Simulation summary

[AFQMC on cohesion (against r2SCAN)] ZnBeGe2N4 (I-4): AFQMC correction to the cohesive energy = 0.04 eV per atom
[r²SCAN] MgAu2SnS4 (P2): bulk modulus = 31 GPa
[AFQMC on the volume (with the RPA's size correction and r2SCAN's curve)] Al4C2SeS (I-4): auxiliary-field QMC bulk modulus B = 113.7 GPa, AFQMC equilibrium volume = 15.85 Å3/atom
[r²SCAN] Li4MgGe (P6/mmm): magnetic moment per atom = 0.00 μ_B/atom
[r²SCAN] eta-Mn3N2 (I4/mmm), (001) surface: surface energy γ = 1.21 J/m^2
[r²SCAN] Dy3Co6Ge5 (Immm): average volume per atom = 15.7 Å3/atom
[r²SCAN] cubic TiS2 (Fd-3m): shear modulus of elasticity = 34 GPa, tensile modulus = 85 GPa
[r²SCAN] Hf3ZrO (Cm): average volume per atom = 18.6 Å3/atom
[r2SCAN+rVV10] defect chalcopyrite HgGa2S4 (I-4): shear modulus of elasticity = 23 GPa, tensile modulus = 60 GPa
[derived from diffusion Monte Carlo on cohesion (with LDA's fixed nodes) and from the RPA on formation and cohesion (on r2SCAN's orbitals)] CaAl12Si4O27 (P-3): RPA underestimation of the cohesive energy = 0.29 eV per atom
[HSE] CuSbS (Pnma): magnetic moment per atom = 0.00 μ_B/atom
[r2SCAN+U] NiGe(BO3)2 (R-3): shear modulus of elasticity = 111 GPa, tensile modulus = 281 GPa
[spin-polarised G0W0@HSE06] MgFeCrO4 (Imma): E(lowest unoccupied d) − E_CBM (G₀W₀/HSE06) = 0.00 eV
[r2SCAN+U] Co7O2(AsO6)(AsO4) (Imma): magnetic moment per atom = 0.00 μ_B/atom
[r²SCAN] HfFe4Al8 (I4/mmm): average volume per atom = 13.9 Å3/atom
[r2SCAN+DMFT at 600 K with a fixed double counting, paramagnetic] hexagonal Ti5Si3: DMFT-calculated electronic gap of the paramagnet = 0.0 eV, DMFT mass enhancement 1/Z = 1.18 [lab value: band gap = 0 eV (metallic, no gap)]
[r²SCAN] LiBi4Nb3O14 (C2/c): shear modulus of elasticity = 53 GPa, tensile modulus = 137 GPa
[r²SCAN] orthorhombic BaCl2(111) surface: surface energy γ = 0.31 J/m^2
[the RPA on the volume (on r2SCAN's orbitals)] CsK2Au7 (Cmmm): RPA atomic volume = 27.26 Å3/atom
[r2SCAN+rVV10] Rb2Te2(10-12) surface (P-62m): surface energy γ = 0.31 J/m^2
[PBEsol+DMFT at 600 K, paramagnetic] Cu6InO8 (Fm-3m): DMFT mass enhancement 1/Z = 4.68, Sommerfeld parameter γ per f.u. in dynamical mean-field theory (DMFT) = 129.8 mJ/(mol K²), largest DMFT instantaneous on-site magnetic moment (z component) = 0.89 μ_B, maximum single-axis long-lived local moment of the paramagnetic phase from DMFT = 0.54 μ_B, DMFT-calculated electronic gap of the paramagnet = 0.0 eV
[r²SCAN] Ca3Zr2O7 (Cmcm): density ρ = 4.20 g/cm³, formation energy with respect to competing phases = 61 meV per atom, atomisation energy per atom = 6.60 eV per atom
[HSE] KInTe2 (I4/mcm): computed smallest direct band-gap energy E_g,dir = 1.99 eV
[r²SCAN] Cu2TcI6 (P21/c): E_form = -0.20 eV per atom
[HSE] KMnI3 (P2_1/c): maximum on-site magnetic moment = 4.49 μ_B, net magnetization = 0.00 T, energy by which FM order is favored over the best competing order = -24 meV per magnetic atom
[r²SCAN] HfZrC (C2/m): density ρ = 9.27 g/cm³, formation energy with respect to competing phases = 41 meV per atom, atomisation energy per atom = 7.28 eV per atom, DOS at the Fermi level = 0.58 per eV per atom
[the RPA on the volume (on r2SCAN's orbitals)] Ta2CrB2 (P4/mbm): RPA atomic volume = 11.29 Å3/atom
[r2SCAN+rVV10] BaBeF4 (Pnma): average volume per atom = 13.4 Å3/atom [lab value: volume = 13.59 Å³/atom (diffraction)]
[r²SCAN] SmFe2Al (Pmma): density ρ = 6.71 g/cm³, formation energy with respect to competing phases = 23 meV per atom, DOS at the Fermi level = 0.45 per eV per atom
[r2SCAN+U+rVV10] CrTiBr6 (P-31c): magnetic moment per atom = 0.00 μ_B/atom
[r²SCAN] La5Ge6(111) surface (Cmmm): E_vac − E_F = 3.20 eV
[r²SCAN] ScMn2B2(103) surface (I4/mmm): surface energy γ = 2.28 J/m^2